Calculations on Ba2GdO3I (space group P4/nmm, tetragonal) with r2SCAN+rVV10 yield a maximum local magnetic moment of 6.79 μB, a saturation magnetisation μ_0M_s of 0.00 T and a FM stabilisation energy against the most favourable competing order of -1 meV per magnetic atom.

Calculations on Hf3TaFe4Sn4 (space group P-43m, cubic) with r2SCAN meta-GGA yield a maximum local magnetic moment of 2.00 μB, a saturation magnetisation μ_0M_s of 0.35 T, a magnitude of the spin polarization at the Fermi level of 78 % and a FM stabilisation energy against the most favourable competing order of 32 meV per magnetic atom.

With r2SCAN meta-GGA, we obtain for HfTi2Al (space group Cmcm) (remark: the magnetic order is undecided) a maximum local magnetic moment of 0.34 μB, a saturation magnetisation μ_0M_s of 0.00 T, a magnitude of the spin polarization at the Fermi level of 0.00 % and a FM stabilisation energy against the most favourable competing order of -3.7 meV per magnetic atom.

Calculations on Mn2SnO6 (space group P-31m, trigonal) with r2SCAN+rVV10 yield a maximum local magnetic moment of 2.43 μB, a saturation magnetisation μ_0M_s of 0.00 T and a FM stabilisation energy against the most favourable competing order of -5 meV per magnetic atom.

Calculations on Ca16AuTi15O46(O2) (space group P1, triclinic) with r2SCANh (remark: the magnetic order is undecided) yield a maximum local magnetic moment of 0.48 μB and a saturation magnetisation μ_0M_s of 0.01 T.

With r2SCAN+rVV10, we obtain for Ca3Zr2Bi3 (space group P63/mcm) a maximum local magnetic moment of 0.44 μB, a saturation magnetisation μ_0M_s of 0.00 T, a magnitude of the spin polarization at the Fermi level of 0.00 % and a FM stabilisation energy against the most favourable competing order of -32 meV per magnetic atom.

In experiments on LiCuVO4 (Imma), the ordered moment is 0.31 μB (orthorhombically distorted inverse spinel, single crystal, for Cu, elastic neutron diffraction) and the saturation moment per atom is 0.1643 μB (single crystal, in a saturating field, along c, 1.3 K, pulsed-field magnetisation). Calculations on orthorhombic lithium copper vanadate with r2SCAN+U yield a maximum local magnetic moment of 0.67 μB, a saturation magnetisation μ_0M_s of 0.00 T and a FM stabilisation energy against the most favourable competing order of -4 meV per magnetic atom.

With HSE06 hybrid DFT, we obtain for Ca3Cu12BeO16 (space group Fmm2) a maximum local magnetic moment of 0.68 μB, a saturation magnetisation μ_0M_s of 0.00 T and a FM stabilisation energy against the most favourable competing order of -42.2 meV per magnetic atom.

With r2SCAN+rVV10, we obtain for Cu2MgRe2Cl12 (space group P2, monoclinic) a maximum local magnetic moment of 1.70 μB, a saturation magnetisation μ_0M_s of 0.00 T and a FM stabilisation energy against the most favourable competing order of -25 meV per magnetic atom.

With r2SCAN meta-GGA, we obtain for Fe2CoB3 (space group P-1, triclinic) a maximum local magnetic moment of 2.02 μB, a saturation magnetisation μ_0M_s of 1.09 T, a magnitude of the spin polarization at the Fermi level of 47 % and a FM stabilisation energy against the most favourable competing order of 12 meV per magnetic atom.

With r2SCAN meta-GGA, we obtain for Ti6TlB11 (space group Cmmm, orthorhombic) (remark: the magnetic order is undecided) a maximum local magnetic moment of 0.20 μB, a saturation magnetisation μ_0M_s of 0.01 T, a magnitude of the spin polarization at the Fermi level of 10 % and a FM stabilisation energy against the most favourable competing order of 0.0 meV per magnetic atom.

With r2SCAN meta-GGA, we obtain for Ag2CdO4 (space group Fd-3m, cubic) a maximum local magnetic moment of 0.73 μB, a saturation magnetisation μ_0M_s of 0.47 T, a magnitude of the spin polarization at the Fermi level of 50 % and a FM stabilisation energy against the most favourable competing order of 4 meV per magnetic atom.

Calculations on Ti7Al13 (space group P4/mmm) with r2SCAN meta-GGA (remark: the magnetic order is undecided) yield a maximum local magnetic moment of 0.48 μB, a saturation magnetisation μ_0M_s of 0.04 T, a magnitude of the spin polarization at the Fermi level of 6 % and a FM stabilisation energy against the most favourable competing order of 0.0 meV per magnetic atom.

Measurements on Mn5O8 (C2/m) find an ordered moment of 2.4 μB (for Mn, 9 K, neutron powder diffraction). With r2SCAN+U, we obtain for Mn5O8 (space group P4_332, cubic) a maximum local magnetic moment of 3.96 μB, a saturation magnetisation μ_0M_s of 0.73 T and a FM stabilisation energy against the most favourable competing order of -4 meV per magnetic atom.

With r2SCAN meta-GGA, we obtain for NaRu5Zn2Al2As (space group P4/nmm, tetragonal) (remark: the magnetic order is undecided) a maximum local magnetic moment of 0.47 μB, a saturation magnetisation μ_0M_s of 0.00 T, a magnitude of the spin polarization at the Fermi level of 0.00 % and a FM stabilisation energy against the most favourable competing order of -2 meV per magnetic atom.

With r2SCAN meta-GGA, we obtain for KRh3O6 (space group Cmcm, orthorhombic) (remark: the magnetic order is undecided) a maximum local magnetic moment of 0.12 μB, a saturation magnetisation μ_0M_s of 0.05 T, a magnitude of the spin polarization at the Fermi level of 47 % and a FM stabilisation energy against the most favourable competing order of 3 meV per magnetic atom.

With r2SCAN meta-GGA, we obtain for PrCoSn2 (space group P2_1/m, monoclinic) (remark: 4f moments left out) a maximum local magnetic moment of 1.23 μB, a saturation magnetisation μ_0M_s of 0.00 T, a magnitude of the spin polarization at the Fermi level of 0.00 % and a FM stabilisation energy against the most favourable competing order of -76 meV per magnetic atom.

Calculations on Ag3As2O7 (space group P-421m) with r2SCAN meta-GGA yield a maximum local magnetic moment of 0.38 μB, a saturation magnetisation μ_0M_s of 0.00 T and a FM stabilisation energy against the most favourable competing order of -24 meV per magnetic atom.

Calculations on TiTa6V12WS38 (space group P1) with r2SCAN meta-GGA (remark: the magnetic order is undecided) yield a maximum local magnetic moment of 1.78 μB, a saturation magnetisation μ_0M_s of 0.00 T, a magnitude of the spin polarization at the Fermi level of 0.00 % and a FM stabilisation energy against the most favourable competing order of -20 meV per magnetic atom.

With r2SCAN meta-GGA, we obtain for Co4Pt20SiP3 (space group P4/mmm) a maximum local magnetic moment of 2.42 μB, a saturation magnetisation μ_0M_s of 0.00 T, a magnitude of the spin polarization at the Fermi level of 0.00 % and a FM stabilisation energy against the most favourable competing order of -9 meV per magnetic atom.

With r2SCAN meta-GGA, we obtain for Ti2ReCoNiGa (space group P3m1, trigonal) a maximum local magnetic moment of 1.22 μB, a saturation magnetisation μ_0M_s of 0.16 T, a magnitude of the spin polarization at the Fermi level of 50 % and a FM stabilisation energy against the most favourable competing order of 32 meV per magnetic atom.

With r2SCAN+rVV10, we obtain for Ni2V2O7 (space group P-3) (remark: the magnetic order is undecided) a maximum local magnetic moment of 1.57 μB, a saturation magnetisation μ_0M_s of 0.00 T and a FM stabilisation energy against the most favourable competing order of -8 meV per magnetic atom.

Calculations on Cr2Mn7Si2B9 (space group Cmcm, orthorhombic) with r2SCAN meta-GGA (remark: the magnetic order is undecided) yield a maximum local magnetic moment of 2.42 μB, a saturation magnetisation μ_0M_s of 0.02 T, a magnitude of the spin polarization at the Fermi level of 21 % and a FM stabilisation energy against the most favourable competing order of -20 meV per magnetic atom.

Calculations on MnNb7S16 (space group Pmma) with r2SCAN+rVV10 yield a maximum local magnetic moment of 2.31 μB, a saturation magnetisation μ_0M_s of 0.08 T, a magnitude of the spin polarization at the Fermi level of 18 % and a FM stabilisation energy against the most favourable competing order of -31 meV per magnetic atom.